{"compound": "MnTi2S4 (manganese titanium sulfide)", "space_group": "R3m", "method": "r2SCAN", "mean Bader basin volume V_Bader of Mn [Å^3]": 13.6, "mean Bader basin volume V_Bader of Ti [Å^3]": 9.7, "mean Bader basin volume V_Bader of S [Å^3]": 25.3}
{"compound": "Rb4CaBr6 (rubidium calcium bromide)", "space_group": "R-3c", "method": "r2SCAN", "electronic band gap at the r2SCAN level without SOC [eV]": 5.03}
{"compound": "K3Tm2BiSe6", "space_group": "C2/m", "method": "r2SCAN+rVV10", "Se 4p orbital occupancy per atom": 4.9, "VBM-referenced center of mass of the occupied Se 4p partial DOS [eV]": -1.56}
{"compound": "C14H11N3O2S", "space_group": "P-1", "method": "r2SCAN+rVV10", "m*_h,a [m_0]": 2.0, "m_h* normal to the ac plane [m_0]": 22}
{"compound": "Li4Sc3USe8 (lithium scandium uranium selenide)", "space_group": "R-3m", "method": "r2SCAN", "local magnetic moment on Sc [Bohr magnetons]": 0.08, "local magnetic moment on U [Bohr magnetons]": 2.42}
{"compound": "Sc3TiP4 (scandium titanium phosphide)", "space_group": "Cmmm", "method": "r2SCAN", "C_abs/V of a small sphere in water (400–700 nm) [μm²/μm³]": 13, "C_abs/V of a small sphere in water (700–1350 nm) [μm²/μm³]": 7.4}
{"compound": "Tl2SrNpF8", "space_group": "Pmmm", "method": "r2SCAN", "distance to the convex hull [meV atom⁻¹]": 23, "atomisation energy per atom [eV per atom]": 4.82, "ρ [g/cc]": 6.84, "E_form (SOC) [eV per atom]": -3.336}
{"compound": "intermetallic Sr2NiSn6", "space_group": "P-3m1", "method": "r2SCAN", "width of the energy range where the principal components of Re ε differ in sign [eV]": 0.00, "average interband ε₂ between 800 and 2500 nm": 47}
{"compound": "Bi3O7Sb", "space_group": "C2221", "method": "r2SCAN shifted to the HSE06 gap", "n (E ∥ a, λ = 589 nm)": 2.41, "refractive index at 589 nm for light polarized along b": 2.44, "refractive index along the c axis at 589 nm": 2.42}
{"compound": "KMgScTe3 (potassium magnesium scandium telluride)", "space_group": "P21/m", "method": "r2SCAN+rVV10", "distance to the convex hull [meV atom⁻¹]": 39, "atomisation energy per atom [eV per atom]": 3.70, "ρ [g/cc]": 4.12, "E_form (SOC) [eV per atom]": -1.285}
{"compound": "intermetallic FeAu2", "space_group": "I4/mmm", "method": "r2SCAN", "worst-axis ρ_0λ [×10⁻¹⁶ Ω m²]": 21.0}
{"compound": "C9H10Br3NO", "space_group": "P-1", "method": "r2SCAN+rVV10", "m_e* [m_0]": 3.30}
{"compound": "Li2MgTiO4 (lithium magnesium titanium oxide)", "space_group": "I-4m2", "method": "r2SCAN", "m_e* (DOS) [m_0]": 2.2, "effective conduction band density of states (300 K) [per cm³]": 8e+19, "energy separation between the two lowest conduction bands [eV]": 1.15, "effective mass of holes [m_0]": 1.7, "density-of-states mass m_d* for holes [m_0]": 3.6, "N_v at 300 K [per cm³]": 1.7e+20}
{"compound": "Cm2H4Se", "space_group": "R-3m", "method": "r2SCAN", "magnitude of the Cm spin magnetic moment with spin-orbit coupling [Bohr magnetons]": 6.08}
{"compound": "F5KSb", "space_group": "Cm", "method": "r2SCAN", "mean atoms-in-molecules (AIM) charge on K [e]": 0.92, "mean atoms-in-molecules (AIM) charge on Sb [e]": 2.79, "mean atoms-in-molecules (AIM) charge on F [e]": -0.74}
{"compound": "PaVO5 (protactinium vanadium oxide)", "space_group": "C2/c", "method": "r2SCAN", "E_form [eV per atom]": -3.18}
{"compound": "Sc6GaP2Se3", "space_group": "C2/m", "method": "r2SCAN", "shear modulus G [GPa]": 55.4, "Young modulus [GPa]": 137, "Poisson's coefficient ν": 0.24, "ρ [g/cc]": 4.41, "modulus of hydrostatic compression [GPa]": 87.2, "elastic anisotropy index Aᵁ": 0.55}
{"compound": "CaYbAgSi3 (calcium ytterbium silver silicide)", "space_group": "Fmmm", "method": "r2SCAN", "electric field gradient (EFG) V_zz at calcium nuclei [×10²¹ V/m²]": 0.14, "quadrupole asymmetry parameter for calcium": 0.37, "modulus of the calcium nuclear quadrupole coupling e²Qq/h [MHz]": 0.136, "maximum calcium nuclear quadrupole resonance (NQR) frequency [MHz]": 0.029, "electric field gradient (EFG) V_zz at silver nuclei [×10²¹ V/m²]": 14.2, "quadrupole asymmetry parameter for silver": 0.01}
{"compound": "ZrAgAu", "space_group": "Imm2", "method": "r2SCAN", "bulk modulus K [GPa]": 136}
{"compound": "Fe3B7O13F", "space_group": "R3c", "method": "HSE06", "calculated band gap [eV]": 4.12}
{"compound": "(NH4)2C6O8N6", "space_group": "C2/m", "experimental value": "volume 9.69 Å³/atom (294 K, diffraction)", "method": "r2SCAN+rVV10", "average volume per atom [A^3/atom]": 9.2}
{"compound": "intermetallic Ca2Ir2Pt", "space_group": "Immm", "method": "r2SCAN", "real part of the dielectric function at 633 nm": -0.39, "imaginary permittivity ε″ at 633 nm": 9.6}
{"compound": "YIr2P (yttrium iridium phosphide)", "space_group": "I41/amd", "method": "r2SCAN", "Fermi-level density of states [per eV per atom]": 0.43}
{"compound": "CsGdMnSe3", "space_group": "Cmcm", "method": "r2SCAN+rVV10 shifted to the HSE06 gap", "E_onset (direct absorption, α = 1/μm) [eV]": 3.15, "calculated excess of the optical onset over the energy gap [eV]": 0.20, "E_onset (direct absorption, α = 10/μm) [eV]": 3.43, "coefficient of direct absorption for 589 nm light [per μm]": 0.00, "ideal solar cell efficiency for a 0.5 μm thick absorber with direct absorption only [%]": 3.1}